According to HSE06 hybrid DFT, the (11-20) surface plane of RuPbTeO$_{6}$ (P312, #149) (7.9 Å film) has a calculated band gap E$_{g}$ of 0.73 eV. According to r2SCAN meta-GGA, a V$_\text{Zr}^{0}$ center (next to 4 Si and 3 Zn) in ZnZr$_{2}$Si (Amm2, #38) (28-atom cell, from the pure elements) has an E$_{form}$ of 4.38 eV. At the PET-MAD-S 1.6 (machine-learned potential) level, Cu$_{2}$Pt$_{3}$ (R-3m, #166) shows a V/N of 14.0 Å3/atom. At the DFT (PBEsol) level, the (110) surface of MnFe2Ge (F-43m) (6.0 Å film) shows a workfunction of 4.67 eV. According to DFT-LDA, an Y$_\text{Zr}$ center in Al$_{3}$PdZr$_{2}$ (R-3m, #166) (1 in 8) has a DOS within ~0.4 eV of E$_{F}$ of 0.851 states/eV per atom. According to HSE06 hybrid DFT, MgNiGa (P-62m) has a calculated band gap E$_{g}$ of 0.00 eV. At the DFT (PBEsol) level, InCoMn$_{2}$ (F-43m, #216) (remark: doubtful) shows an a of 5.960 angstrom. Experimentally, it has a = 6.142 Å (polycrystal, powder XRD). At the DFT (PBEsol) level, GaInCo$_{4}$Fe$_{2}$ (P4/mmm, #123) shows a V/N of 11.9 Å3/atom. At the r2SCAN+SOC level, InHf$_{2}$Mg (P4/mmm, #123) shows a DOS within ~0.4 eV of E$_{F}$ of 0.761 states/eV per atom. According to DFT (PBEsol), Sn$_{2}$CdPbSeS$_{3}$ (Cm, #8) (remark: doubtful: the cell and its end members may not have kept one structure) has a PbCdSn$_{2}$Se$_{4}$–PbCdSn$_{2}$S$_{4}$ mixing energy (C2/m endmembers as reference) of 2.812 meV atom⁻¹. At the r2SCAN+rVV10 level, a Ni$_\text{Cu}$ center (site 1 of 2) in famatinite Cu$_{3}$SbS$_{4}$ (I-42m, #121) (1 in 12) shows a DOS within ~0.4 eV of E$_{F}$ of 0.326 states/eV per atom. At the r2SCAN meta-GGA level, the (001) surface plane of InCaF$_{6}$ (Fm-3m, #225) (12.9 Å film) shows a workfunction of 10.06 eV.